First-principles data

WC predicts that NiAl2 (space group P-3m1) has a density of states within about 0.4 eV of the Fermi level of 0.444 states/eV per atom. DFT-r2SCAN gives cubic BaTiO$_{3}$ a volume of 12.8 Å³ per atom. As measured, it has a volume of 12.89 Å³/atom (diffraction). PBE+D3 gives B substituting for C in C (space group Fd-3m) (1 in 54) (remark: doubtful) a net spin moment of the cell of 0.279 μB and a largest spin moment on one atom of 0.019 μB. HSE06@PBE predicts that a two-dimensional (2D) nanosheet of Bi1 Sb1 Sn1 Te4 (space group No. 11) (2 layers) has an ionization potential of 4.86 eV.